| compound | symmetry | system | method | theoretical direct band gap [eV] | measured |
|---|---|---|---|---|---|
| monoclinic NaOH(010) surface | P21/m, no. 11 | d_slab = 6.7 Å | HSE06@PBE | 4.378 | - |
| trigonal CdHgZnTe3(11-20) surface | P3m1, no. 156 | d_slab = 6.7 Å | HSEsol | 1.997 | - |
| AgCl | - | (001) film, approximately 11 Å thick, with Cu on the outermost Ag sites | PBE+D3 | 0.738 | - |
| rhombohedral MgSiN2(11-20) surface | R3m, no. 160 | d_slab = 9.2 Å | HSE06@PBE | 2.877 | MgSiN2 (Pna21): smallest direct gap 6.35 eV (film, optical transmittance) |
| InGa2Al2Sb5 | R3m | (11-20) surface, 4.4 Å film | PBE+D3(BJ) | 1.402 | - |
| Si | - | - | DFT-LDA | 2.524 | smallest direct gap 3.4 eV (300 K) |
| monoclinic ordered WS1.5Se0.5 | Cm, no. 8 | sheet, 3-layer stack | hybrid DFT (HSE06) | 1.824 | - |
| tetragonal ordered TlAl0.5In0.5Se2(100) surface | I-42m, no. 121 | d_slab = 8.0 Å | DFT (r2SCAN) | 1.509 | - |
| trigonal PtS2 | P-3m1, no. 164 | sheet, 4-layer stack | DFT-LDA | 0.896 | - |
| diamond (C) | - | - | DFT-LDA | 5.625 | smallest direct gap 7.3 eV (diamond) |
| AlSb(110) surface | - | d_slab = 13.2 Å | HSE06@PBE | 1.862 | bulk AlSb (zincblende, F-43m): smallest direct gap 2.3 eV (0 K, at zone centre) |
| LiBeAs | P4/nmm | - | HSE06@PBE | 1.950 | - |
| trigonal B2NP(11-20) surface | P3m1, no. 156 | d_slab = 10.1 Å | hybrid DFT (HSE06) | 1.571 | - |
| orthorhombic ordered Zr0.5Ti0.5O2(100) surface | Pmn21, no. 31 | d_slab = 5.8 Å | hybrid DFT (HSE06) | 5.760 | bulk Zr0.5Ti0.5O2 (alloy, Pbcn): band gap 3.65 eV (diffuse reflectance at room temperature) |
| tetragonal RbCuTe(100) surface | P4/nmm, no. 129 | d_slab = 4.7 Å | DFT (PBEsol) | 0.525 | - |
| monoclinic GeSi2N4(010) surface | P21/m, no. 11 | d_slab = 4.4 Å | HSE06@PBE | 1.966 | - |
| zincblende CdSe(110) surface | F-43m, no. 216 | d_slab = 13.2 Å | HSE06@PBE | 1.807 | bulk CdSe (zincblende, F-43m): band gap 1.7 eV (300 K) |
| trigonal InGaNAs(11-20) surface | P3m1, no. 156 | d_slab = 3.7 Å | DFT (PBEsol) | 1.378 | - |
| Nb3Br8 | R-3m | sheet, 2 layers | DFT-LDA | 0.235 | bulk Nb3Br8 (layer-dimerized low-temperature phase, R-3m): optical gap 0.37 eV (single crystal, FTIR transmission spectroscopy) |
| CdInAlO4 | R3m | (11-20) surface, 5.0 Å film | DFT (PBE) | 0.966 | - |
| tetragonal Ga3AsSb2(100) surface | I-4m2, no. 119 | d_slab = 10.6 Å | DFT (PBEsol) | 0.377 | - |
| alpha-CuInSe2(110) surface | - | d_slab = 8.2 Å | DFT (r2SCAN) | 0.898 | bulk CuInSe2 (chalcopyrite, I-42d): band gap 1.0 eV (direct) |
| rhombohedral GaAl3As3Bi(11-20) surface | R3m, no. 160 | d_slab = 4.1 Å | hybrid DFT (HSE06) | 2.471 | - |
| trigonal ordered In0.5Ga0.5As(11-20) surface | P3m1, no. 156 | d_slab = 6.3 Å | DFT (PBEsol) | 1.238 | In0.5Ga0.5As (alloy, F-43m): band gap 0.72 eV (polycrystal, 300 K, direct, n = 5e16 to 2.5e18 cm-3, photoconductivity) |